First-principles data

1. InAl2GaSb3As (Pm): PET-OMat-S (machine-learned potential) volume 30.0 Å³ per atom
2. orthorhombic Ni1 Pt1 Si4 Zr2 (Cmc2₁), Cmc21 atomic arrangement with 100% mixed pairs: r2SCAN volume 15.9 Å³ per atom
3. ScPt6Ga (P4/mmm): r2SCAN volume 15.3 Å³ per atom
4. Ti4FeAu3 (P4/mmm): PBEsol volume 15.4 Å³ per atom
5. trigonal Co5 Fe3 Pd2 (P3m1): r2SCAN volume 12.2 Å³ per atom
6. Ba2ZnSeO6 (Fm-3m): PBEsol volume 12.6 Å³ per atom
7. CaAgTe2 (P4/mmm): r2SCAN volume 29.1 Å³ per atom
8. monoclinic H8 Ni3 O12 P2 (P2₁/c): HSE06 volume 8.4 Å³ per atom
9. tetragonal Ga2 In3 N7 Sc2 (I4mm), P = 4 GPa: PBEsol volume 11.2 Å³ per atom
10. tetragonal Pt8 Rh1 (I4/mmm), uniaxially strained by +0.75% along [001]: GFN1-xTB (tight binding) volume 17.1 Å³ per atom
11. MnH2 (I4/mmm): rVV10 (remark: not the ground state) volume 6.1 Å³ per atom
12. orthorhombic Ge1 Mo1 Ti1 (Pnma), P = 2.5 GPa: PBEsol volume 15.3 Å³ per atom
13. tetragonal Al1 Au1 Zn2 (P4/mmm): PBEsol volume 15.3 Å³ per atom
14. trigonal Ba1 F6 Na1 V1 (P312), +1% equibiaxial strain in (0001): PBEsol volume 16.5 Å³ per atom
15. monoclinic As1 Ba1 Hf1 O8 P1 (Cm), +1.6% equibiaxial strain in (100): r2SCAN volume 15.6 Å³ per atom
16. tetragonal Fe2 Ni9 Si1 (P4/mmm): r2SCAN+rVV10 volume 10.6 Å³ per atom
17. tetragonal Pu3 Sn1 (P4mm), +1.5% equibiaxial strain in (100): MACE-MPA-0 (machine-learned potential) volume 26.2 Å³ per atom
18. rhombohedral B2 Ba2 Cd1 O6 (R-3m): MACE-MPA-0 (machine-learned potential) volume 14.2 Å³ per atom
19. tetragonal Cu2 Gd1 O4 (I4₁/a): HISS volume 11.1 Å³ per atom
20. tetragonal Ba1 Bi2 N2 (I4/mmm): r2SCAN volume 22.5 Å³ per atom
21. monoclinic Mn1 Se3 V1 (P2₁/m), +0.75% equibiaxial strain in (001): r2SCAN+rVV10 volume 20.5 Å³ per atom
22. trigonal Al2 C2 Cr1 Mo3 (P3m1): SevenNet-0 (machine-learned potential) volume 12.8 Å³ per atom
23. C3H6Cl6Si3 (P-1): r2SCAN+D3(BJ)-ATM volume 17.0 Å³ per atom; vs lab value: volume = 17.37 Å³/atom (293 K, diffraction)
24. trigonal Cu1 F6 Ge1 Rb1 (P312): BEEF-vdW volume 18.3 Å³ per atom